[PBEsol] MoTi2CrN4(11-20) surface (P3m1), 5.6 Å film: net magnetization = 0.10 μB per atom
[r²SCAN] GaPt2La (P63/mmc): mean density of states in a window of roughly ±0.2 eV centred on EF = 0.450 states/eV per atom
[LDA] Zn2MgO3(110) surface (C2221), 12.9 Å film: calculated lowest direct band-gap energy E_dir = 1.382 eV; vs experimental value: Zn2MgO3 (alloy, P63mc): band gap = 3.99 eV (film, optical transmission)
[SOGGA] Ca2Pd2SnGe3 (Cm) (remark: doubtful: it includes the strain energy of another functional's geometry): energy relative to the composition-weighted average of CaPdSn2 and CaPdGe2 in their Cmcm forms = 12.91 meV/atom
[HSE06] In2Cu2AgNi(11-20) surface (P3m1), 4.4 Å film: electron work function = 4.12 eV
[r2SCAN+rVV10] TiV3O8 (Pm), neutral V vacancy (site 1 of 3), 24-atom cell, from the pure elements (remark: doubtful: it includes the strain energy of another functional's geometry): defect formation energy = 5.62 eV
[PET-MAD-S 1.6 (machine-learned potential)] LaY5N6 (C2/m), Sc substituting for Y (site 2 of 3), 1 in 20: energy of substitution = 0.14 eV
[r2SCAN+SOC] Nb2WMo (P4/mmm), neutral Nb vacancy, 32-atom cell: mean density of states in a window of roughly ±0.4 eV centred on EF = 0.726 states/eV per atom